DFT results

formula, symmetry, case, method, remark, result, measured
TiRuAl, P-62m, -, LDA, -, N(E) within ~0.2 eV of EF 0.895 states/eV per atom, -
hexagonal VB2, -, "[0001], [1-100] shear strain component = +4.5%", TPSS, -, N(E) within ~0.2 eV of EF 0.404 states/eV per atom; mean Fermi velocity ⟨vF⟩ 4.952 10⁵ m/s, -
ordered GaSb0.75P0.25, P-43m, "ε_[111] = -4.5%, uniaxial", PBEsol, -, N(E) within ~0.2 eV of EF 0.043 states/eV per atom; ΔE vs. the undeformed cell 17.22 meV/atom; tension-positive uniaxial stress -4.623 GPa, -
Hf4Si2CN, P-3m1, -, r2SCAN, -, N(E) within ~0.2 eV of EF 0.330 states/eV per atom, -
HfAl5, Cmmm, "[001] axis strained by +2%, remaining dimensions unchanged", vdW-DF-cx, -, N(E) within ~0.2 eV of EF 0.543 states/eV per atom; ΔE vs. the undeformed cell 2.829 meV/atom; tension-positive uniaxial stress 2.623 GPa, -
Mn2Sb, P4/nmm, -, PBEsol, not the ground state, N(E) within ~0.2 eV of EF 0.953 states/eV per atom; degree of spin polarisation around EF -3.13 %; largest on-site spin moment 2.890 μ_B, "ordered moment = 3.87 μB (single crystal, for Mn, single-crystal neutron diffraction extrapolated to 0 K)"
rutile-type WO2, -, -, WC, -, N(E) within ~0.2 eV of EF 0.249 states/eV per atom, -
NiPtAl2, I-4m2, -, r2SCAN+rVV10, -, N(E) within ~0.2 eV of EF 0.226 states/eV per atom; mean Fermi velocity ⟨vF⟩ 8.160 10⁵ m/s, -
Au4Al3, I4/mmm, "[110], [001] shear strain component = +5.4%", vdW-DF-cx, -, N(E) within ~0.2 eV of EF 0.168 states/eV per atom, -
Ti3Au2Ga, P4/mmm, in the unit cell of Ti3Pt2Ga, SG4, -, N(E) within ~0.2 eV of EF 0.987 states/eV per atom, -
Y4LaAl5, P4/mmm, in the unit cell of Y4ScAl5, LDA, -, N(E) within ~0.2 eV of EF 0.322 states/eV per atom, -
TiSe2, P6_3mc, under biaxial strain of +1.6% in the (0001) plane, r2SCAN, -, N(E) within ~0.2 eV of EF 0.243 states/eV per atom, -
CaYGe2, Amm2, -, r2SCAN, -, N(E) within ~0.2 eV of EF 0.530 states/eV per atom; mean Fermi velocity ⟨vF⟩ 3.833 10⁵ m/s; direction-averaged Drude plasma frequency 3.338 eV; mean ρ0 × λ over crystal directions 20.16 10⁻¹⁶ Ω m², -
Li2In, I4/mmm, -, HSE06, -, N(E) within ~0.2 eV of EF 0.260 states/eV per atom; mean Fermi velocity ⟨vF⟩ 10.56 10⁵ m/s, -
TaTiN2, Pmma, in the unit cell of TaMoN2, PBEsol, -, N(E) within ~0.2 eV of EF 0.455 states/eV per atom, -
Sn6O, P-31m, -, HSE06, -, N(E) within ~0.2 eV of EF 0.441 states/eV per atom; elastic constant C11 54.17 GPa; elastic constant C12 55.67 GPa; elastic constant C13 51.65 GPa; elastic constant C33 69.57 GPa; elastic constant C44 3.45 GPa, -
RuPdNi2Si2, P4mm, -, PBEsol, -, N(E) within ~0.2 eV of EF 0.552 states/eV per atom; G_Hill 66.43 GPa; Young's modulus E in the Hill approximation 181.9 GPa; elastic constant C11 260.3 GPa; elastic constant C12 229.2 GPa; elastic constant C13 187.0 GPa, -
Ti3TaN, Pm-3m, in the unit cell of Hf3TaN, r2SCAN, -, N(E) within ~0.2 eV of EF 0.598 states/eV per atom, -
In2Sb2S3Te3, R-3m, -, r2SCAN+rVV10, doubtful, N(E) within ~0.2 eV of EF 0.228 states/eV per atom, -
LaScP2, P4/mmm, in the unit cell of LaYP2, LDA, -, N(E) within ~0.2 eV of EF 0.128 states/eV per atom, -
VIrSb, F-43m, at 2.5 gigapascals, TASK, -, N(E) within ~0.2 eV of EF 0.646 states/eV per atom; mean Fermi velocity ⟨vF⟩ 2.273 10⁵ m/s; degree of spin polarisation around EF 96.32 %; largest on-site spin moment 1.426 μ_B, -
Ni2S, Cmcm, in the unit cell of Ni2Se, rVV10, -, N(E) within ~0.2 eV of EF 1.086 states/eV per atom, -
Mg4NiRh, Cmmm, "-3% (010) biaxial strain, out-of-plane dimension fixed", r2SCAN-L, -, N(E) within ~0.2 eV of EF 0.368 states/eV per atom; ΔE vs. the undeformed cell 17.00 meV/atom; direction-averaged in-plane stress σip (positive for tension) -5.614 GPa, -
HfVB2, Amm2, -, rev-vdW-DF2, -, N(E) within ~0.2 eV of EF 0.434 states/eV per atom; mean Fermi velocity ⟨vF⟩ 3.887 10⁵ m/s, -